compound; space group; experiment; method; result
MgNi2F6; P-31m; -; r2SCAN+U and HSE06; "strongest infrared line 417 cm-1; strongest infrared line's intensity 694 km/mol; total infrared intensity 2087 km/mol; highest polar longitudinal frequency 559 cm-1"
rhombohedral nickel manganese chromium oxide NiMnCr2O6; R3; -; r2SCAN+U and HSE06; "strongest infrared line 535 cm-1; strongest infrared line's intensity 3918 km/mol; total infrared intensity 7476 km/mol; highest polar longitudinal frequency 703 cm-1"
orthorhombic PbSe (lead monoselenide); Cmcm; -; r2SCAN+rVV10; "percent change of axes for 1 percent of volume (a) 0.28; percent change of axes for 1 percent of volume (b) 0.55; percent change of axes for 1 percent of volume (c) 0.16"
monoclinic Bi2(SeO4)(TeO3)2; C2/c; volume = 14.83 Å³/atom (173 K, diffraction); DFT (r2SCAN); volume 15.6 Å³/atom